{"formula": "RuCo6", "sg": "R-3, No. 148", "xc": "hybrid DFT (HSE06)", "magnetic moment per atom [μ_B/atom]": 1.8}
{"formula": "BaAuGe", "case": "film with its surfaces parallel to the (11-20) planes, thickness t ≈ 9 Å (ordered-cell indices), Sr substitution at the outermost Ba sites", "xc": "DFT (r2SCAN)", "calculated band gap E_g [eV]": 0.0}
{"formula": "SrCa2Au3(101) surface", "sg": "P4/mmm, No. 123", "case": "slab thickness = 3.4 Å", "xc": "MACE-MPA-0 (machine-learned potential)", "surface formation energy [J m-2]": 0.6}
{"formula": "Rh2Pt", "sg": "I4/mmm", "case": "(100) surface, 9.5 Å film", "xc": "DFT (r2SCAN)", "E_vac − E_F [eV]": 4.8}
{"formula": "CaAg6Al6", "sg": "C2/m, No. 12", "case": "point defect In(Ag) (site 3 of 3), 1 in every 12 substituted", "xc": "hybrid DFT (HSE06)", "N(E) within ~0.4 eV of E_F [states/eV per atom]": 0.251}
{"formula": "TaMo3S4Se4", "case": "sheet", "xc": "DFT (r2SCAN)", "lattice parameter a [angstrom]": 3.304, "b [angstrom]": 11.41, "thickness t measured between outermost atomic centres [angstrom]": 3.486}
{"formula": "Mg5Sc3", "sg": "Cmmm, No. 65", "case": "point defect Ta(Sc) (14-fold site), 1 in every 12 substituted", "xc": "optPBE-vdW", "N(E) within ~0.4 eV of E_F [states/eV per atom]": 0.865}
{"formula": "alpha-Sr2VO4", "sg": "I4/mmm, No. 139", "xc": "rev-vdW-DF2", "calculated band gap E_g [eV]": 0.0, "measured": "Sr2VO4 (I4/mmm): band gap 0.2 eV (film, optical conductivity)"}
{"formula": "CuAgZn4Al2Se8", "sg": "Cm, No. 8", "xc": "PET-OMat-S+D3(BJ) (machine-learned potential)", "G_Hill [GPa]": 21.69, "VRH Young's modulus [GPa]": 58.18, "highest zone-center phonon frequency of the computed cell [1/cm]": 386.9, "ΔH_mix relative to AgZn2AlSe4 (Pm) and CuZn2AlSe4 (Pm) [meV atom⁻¹]": 3.092, "ν_VRH": 0.341, "longitudinal sound speed in the polycrystalline material [km/s]": 4.208}
{"formula": "1T-HfS2", "sg": "P-3m1, No. 164", "case": "2D sheet, thickness 1 layer", "xc": "r2SCAN+D3(BJ)", "formation energy from the elements [eV atom⁻¹]": -1.8}
{"formula": "LiTlZnSe2", "sg": "C2/m, No. 12", "xc": "DFT-PBEsol", "bulk elastic modulus [GPa]": 27}
{"formula": "MnAlF5", "sg": "Cmcm", "case": "Ge substituting for Al, 1 in 6", "xc": "DFT-PBEsol", "remark": "doubtful: the run may have ended in a false, metastable or unconverged electronic or spin state", "total spin moment per cell [Bohr magnetons]": 29}
{"formula": "NbWCo3Ni3", "sg": "Amm2, No. 38", "xc": "r2SCAN+rVV10", "N(E) within ~0.4 eV of E_F [states/eV per atom]": 0.689}
{"formula": "lacunar spinel V4GaSe8(001) surface", "sg": "F-43m, No. 216", "case": "slab thickness = 5.0 Å", "xc": "DFT (r2SCAN)", "surface formation energy [J m-2]": 0.3}
{"formula": "CsKMnCl4Br2", "sg": "I-4m2", "xc": "TM", "m_e* [mₑ]": 0.76}
{"formula": "La3Ag2Ga4(010) surface", "sg": "C2/m, No. 12", "case": "slab thickness = 9.2 Å", "xc": "SOGGA", "E_vac − E_F [eV]": 3.4}